Computed values

We ran r2SCAN+D4 on Bi2LaO4Cl (P4/mmm) and found that its formation energy from the elements is -2.2 eV atom⁻¹.

When CuKrI (P4/nmm) is calculated with DD-r2SCANH with spin-orbit coupling, the minimum direct energy gap less the fundamental gap with the dielectric-dependent hybrid DD-r²SCANH is 0.00 eV.

When α-beryllium sulfate is calculated with r2SCAN, the formation energy from the elements is -2.0 eV atom⁻¹. In the lab, it shows a formation enthalpy of -286 kcal/mol (298 K).

When beta-gallium oxyhydroxide (Pmn21) is calculated with r2SCAN, the theoretical density is 5.41 g/cc, the energy above the lowest-energy combination of other phases is 14 meV per atom and the cohesive energy per atom is 4.42 eV atom⁻¹. As measured, GaO(OH) (orthorhombic, Pnma) has a density of 5.2 g/cm³.

When V2SnZnO8 (C2/m) is calculated with r2SCAN, the theoretical density is 4.54 g/cc, the energy above the lowest-energy combination of other phases is 8 meV per atom and the cohesive energy per atom is 5.28 eV atom⁻¹.

When SrAl2S4 (strontium thioaluminate) (I422) is calculated with an estimate of Eu²⁺'s light (r2SCAN+U ΔSCF and a learned potential's force constants, scaled to measurement), the estimated E_em(Eu²⁺, 5d → 4f) is 2.82 eV.

We ran r2SCAN+rVV10 on ZrTe3 (zirconium tritelluride) (P21/m) and found that its average volume per atom is 30 Å^3/atom. When it is measured, the volume is 28.95 Å³/atom (293 K, diffraction).

When BiNa2Rb (Fm-3m) is calculated with r2SCAN+rVV10, the formation energy from the elements is -0.5 eV atom⁻¹.

When a 2H-lead iodide(10-13) slab is calculated with r2SCAN+rVV10, the γ_surf is 0.2 J m⁻².

When Sr3MgTa2O9 (P-3c1) is calculated with r2SCAN, the formation energy from the elements is -3.3 eV atom⁻¹.

When Cs2Ag3TeBr3 (P21) (temperature: 800) is calculated with PET-MAD corrected by r2SCAN+rVV10, by classical dynamics, the average coefficient of linear thermal expansion between 300 K and 800 K from MD simulations using a DFT-corrected machine-learning potential is 48.3 ×10⁻⁶ K⁻¹.

When zinc-doped GaAs with a dopant concentration of 10^17 cm⁻³, annealed at 475 °C after growth at 475 °C, an anion share of 0.33 and a hydrogen partial pressure of 10^−1 bar is calculated with HSE (33% exact exchange) with charged-cell correction, the acceptor binding energy is 0.0236 eV.